Calculated properties

Formula	Symmetry	System	Method	Remark	Result	observed
TiSi₂O₆	C2, monoclinic	-2.4% [010] uniaxial strain	MACE-MPA-0 (machine-learned potential)	-	volume 14.9 Å³ per atom	-
AgInTe₂	P4̄m2, tetragonal	[001]–[110] shear strain: +3.6%	SevenNet-l3i5 (machine-learned potential)	-	energy relative to the unstrained cell 2.032 meV/atom; shear stress 0.518 GPa	-
novgorodovaite (CaCH₂O₃Cl)	-	under biaxial strain of -2% in the (001) plane	LAK	-	computed band gap 4.05 eV	-
Si₄CSn₃	Pm, monoclinic	+3% strain along [010], no Poisson relaxation	r²SCAN	-	mean distance to the nearest neighbour 2.256 Å; shortest distance from Sn to its first shell of neighbours 2.280 Å; longest distance from Sn to its first shell of neighbours 2.778 Å	-
Ta₂PdS₆	C2/m, monoclinic	[010]–[001] shear strain: +3.38%	PBE+D3(BJ)	-	density of states within about 0.2 eV of the Fermi level 0.138 states/eV per atom; energy relative to the unstrained cell 2.125 meV/atom; shear stress 1.075 GPa	-
ScAlN₂	P4/mmm, tetragonal	-	HSE	-	computed smallest direct gap 1.818 eV	-
RhAuPb₄	I422, tetragonal	-1.6% [110] uniaxial strain	GGA-PBEsol	-	volume 23.3 Å³ per atom	-
NiSO4	Cmcm	-	HSE	-	computed band gap 4.77 eV	-
Ni₅B	I4/mmm, tetragonal	-	GGA-PBE	-	formation energy 0.05 eV per atom	-
19H-SiC	P3m1	-	GFN1-xTB (tight binding)	-	electron effective mass 0.62 electron masses	SiC (phase not stated): electron mass 0.6 m_e (mean value)
LaGaGe	I4₁md, tetragonal	-	r²SCAN	-	volume 23.4 Å³ per atom	-
MoGa₂B₂	Imm2, orthorhombic	-	PET-MAD-S 1.6 (machine-learned potential)	-	lowest optical phonon at the zone centre (negative if imaginary) 82.39 cm⁻¹	-
NiAs-type PtSb	P6₃/mmc, hexagonal	under biaxial strain of +1% in the (112̄0) plane	PET-OMAD-S (machine-learned potential)	-	energy relative to the unstrained cell 2.144 meV/atom; mean in-plane stress, positive in tension 1.675 GPa	-
Ca₃Mn₂O₇	Cmcm, orthorhombic	-3.6% strain along [001], no Poisson relaxation	GGA-PBE	doubtful: the result may have an error that comes from the set-up or the analysis	electron effective mass 0.94 electron masses	-
Ge3Si3N8	P-6	-	r²SCAN	-	computed band gap 3.82 eV	-
Sr₂HfZrN₄	C2/m, monoclinic	+4.5% [100] uniaxial strain	GGA-PBEsol	-	volume 14.5 Å³ per atom	-
Ga₅AlP₃As₃	Pmm2, orthorhombic	-	GFN1-xTB (tight binding)	without LO-TO splitting	highest zone-center phonon 351 cm⁻¹	-
TiRu₂IrO₈	P2/m, monoclinic	+0.8% [100] uniaxial strain	vdW-DF2	-	volume 11.4 Å³ per atom	-
rutile SnO2	P42/mnm	at 6 GPa	GGA-PBEsol	-	volume 12.2 Å³ per atom	SnO2 (P42/mnm) at ambient pressure: volume 11.92 Å³/atom (diffraction)
ZrSiC₂	P3m1, trigonal	fixed NbSiC₂ cell	r²SCAN	-	computed band gap 0.75 eV	-
WMoO6	P21/m	+2% biaxial strain in the (001) plane, other dimensions held	rVV10	-	hole mass (harmonic mean over directions) 1.841 m_e; mean in-plane stress, positive in tension 5.364 GPa	-
PdRuFe₄	Cmme, orthorhombic	under biaxial strain of +2.4% in the (001) plane	GGA-PBE	-	lattice constant a 2.981 Å; lattice constant b 4.396 Å; lattice constant c 24.47 Å; density 8.924 g/cm³; mean distance to the nearest neighbour 2.471 Å; shortest distance from Pd to its first shell of neighbours 2.612 Å	-
FeCoPdNi	Pmmm, orthorhombic	-2% [100] uniaxial strain	GGA-PBEsol	-	longest distance from Fe to its first shell of neighbours 2.593 Å; mean transverse strain 0.817 %	-
SnSiO₄	Imm2, orthorhombic	-	rigid-ion Morse (force field)	-	volume 23.3 Å³ per atom	-